Simulation summary

Calculations on L12 InPt3 (Pm-3m, cubic) (biaxially strained by +1.6% in the (111) plane) with hybrid DFT (HSE06) yield a volume per atom of 16 A^3/atom. When unstrained InPt3 (Pm-3m) is measured, the volume is 15.86 Å³/atom (diffraction).
With MS1, we obtain for SnZn2GePAs3 (P1, triclinic) (remark: doubtful: the cell isn't fully relaxed) a volume per atom of 23 A^3/atom.
Calculations on Ti5NbC6 (P-3m1, trigonal) (-1.5% uniaxial strain parallel to [0001]) with hybrid DFT (HSE06) yield a calculated energy gap of 0.0 eV.
Calculations on ZrY2P3 (I4/mmm, tetragonal) (biaxially strained by +1% in the (001) plane) with DFT (r2SCAN) yield a lowest ω_opt(Γ) (< 0 if imaginary) of 106.0 cm⁻¹.